Computed values

When MgCd3As8 (C222) is calculated with DFT (r2SCAN), the volume is 25.1 Å³ per atom. We ran r2SCAN+SOC on rhombohedral Zn$_2$PtBa (R$\bar{3}$m) and found that its density of states within about 0.2 eV of the Fermi level is 0.503 states/eV per atom and its mean Fermi velocity is 5.174 10⁵ m/s. When HfWGa (Imma) is calculated with hybrid DFT (HSE06), the formation energy is -0.26 eV per atom. When monoclinic ScSbV$_2$O$_8$ (P2) is calculated with DFT (r2SCAN) (remark: doubtful), the hole mass (harmonic mean over directions) is 1.797 m_e. When SnSi3 (P-4m2) (+1.5% uniaxial strain along [100]) is calculated with DFT (r2SCAN), the energy relative to the unstrained cell is 2.201 meV/atom and the uniaxial stress, positive in tension is 1.989 GPa. When tetragonal ordered Hf$_{0.5}$Ti$_{0.5}$IrZnGa (P$\bar{4}$m2) is calculated with DFT-PBEsol, the shear modulus (Hill average) is 40.19 GPa, the Young's modulus (Hill average) is 112.1 GPa, the elastic constant C11 is 250.8 GPa, the elastic constant C12 is 115.5 GPa, the elastic constant C13 is 168.2 GPa and the elastic constant C33 is 195.1 GPa. We ran PBEsol+DMFT on monoclinic Ta$_2$Cr$_2$C$_3$ (C2/m) (+1% biaxial strain in the (010) plane) and found that its largest lasting moment of a d shell in the paramagnet is 0.250 μB, its largest instantaneous moment of a d shell is 1.902 μB and its mass enhancement of the quasiparticles is 1.206. As measured, MoNi4 (I4/m) has a band gap of 0 eV (metallic, no gap). When MoNi4 (I4/m) is calculated with HSE12, the calculated band gap is 0.00 eV. When tetragonal Pd$_3$La$_4$O$_8$ (I4/mmm) (+1.6% biaxial strain in the (001) plane, other dimensions held) is calculated with DFT-PBEsol, the density of states within about 0.4 eV of the Fermi level is 0.155 states/eV per atom, the energy relative to the unstrained cell is 9.976 meV/atom and the mean in-plane stress, positive in tension is 6.733 GPa. When tetragonal MgCuAgSiTe$_4$ (I$\bar{4}$) is calculated with DFT (r2SCAN) (remark: without LO-TO splitting), the highest zone-center phonon frequency is 348 cm⁻¹. We ran r2SCAN+D3(BJ)-ATM on Rb2K2SeS (Pmn21) and found that its formation energy is -1.32 eV per atom. We ran rVV10 on CdSnO3 (C2/m) and found that its volume is 14.2 Å³ per atom.